DFT results

| formula | symmetry | system | functional | remark | result | expt. |
|---|---|---|---|---|---|---|
| MgCd2Zn3O6 | Pm | neutral Cd vacancy (site 2 of 2), 24-atom cell | DFT-PBEsol | - | theoretical widest gap near the Fermi level 0.596 eV; theoretical gap between filled and empty levels 0.000 eV | - |
| As1 Ni1 O4 (100) surface | I41md | thickness t = 9.3 Å | DFT-r2SCAN | - | largest spin moment on one atom 1.248 μB | - |
| Ba4 Ca5 Sr4 | P-1 | neutral Ca_Ba center, supercell of 26 atoms | DFT-r2SCAN | - | mean outward shift of the defect site's first shell of neighbours -0.081 Å; largest shift of a host atom 0.123 Å | - |
| AuCu2 | P63/mmc | - | HISS | - | density of states within about 0.4 eV of the Fermi level 0.221 states/eV per atom | - |
| S1 Sb4 Se1 Te4 | R3m | neutral V_Te center (site 3 of 4), relative to the pure elements, supercell of 40 atoms | optB86b-vdW | doubtful: it includes the strain energy of another functional's geometry | defect formation energy 1.74 eV | - |
| Co5 Ir1 Sc6 | Cmmm | - | DFT-HSE06 | - | net moment 0.09 μB per atom | - |
| Ba1 Ga3 Si1 | I4mm | neutral V_Si center, supercell of 45 atoms | DFT-r2SCAN | - | mean outward shift of the defect site's first shell of neighbours -0.024 Å; largest shift of a host atom 0.099 Å | - |
| Eu1 Hf1 S3 | Pnma | - | DFT-HSE06 | - | net moment 1.40 μB per atom | - |
| Ru1 Si2 Ti2 (100) surface | P4/mbm | thickness t = 9.2 Å | DFT-HSE06 | - | theoretical band gap 0.00 eV | - |
| Li2CdSiTe4 | I-42m | - | DFT-PBEsol | - | shear modulus (Hill average) 10.40 GPa; Young's modulus (Hill average) 27.94 GPa; elastic constant C11 43.33 GPa; elastic constant C12 29.41 GPa; elastic constant C13 22.59 GPa; elastic constant C33 35.14 GPa | - |
| Cd6 S1 Se2 Te3 | Pmm2 | Cl_Se center, 1 of 4 replaced | mBEEF | doubtful: it includes the strain energy of another functional's geometry | substitution energy 0.42 eV | - |
| Hf3 S4 Se6 Ti2 | Cm | nanosheet, 1 monolayer | r2SCAN+D3(BJ) | - | theoretical smallest direct gap 0.403 eV | - |
| Ga3NP2 | Imm2 | (010) surface, 16.4 Å film | PBEsol+D3(BJ) | - | electron affinity 4.92 eV | - |
| filled β-Mn-type Mo3Pt2N (001) surface | - | thickness t = 3.4 Å | HISS | - | work function 4.60 eV | - |
| B1 W2 | I4/mcm | Al_W center, 1 of 16 replaced | DFT-PBEsol | - | substitution energy 0.32 eV | - |
| Ge3 La1 Ti1 | P63/mmc | - | DFT-PBEsol | - | lattice constant a 6.258 Å; lattice constant c 5.835 Å | a = 6.3, c = 5.915 Å (powder X-ray diffraction) |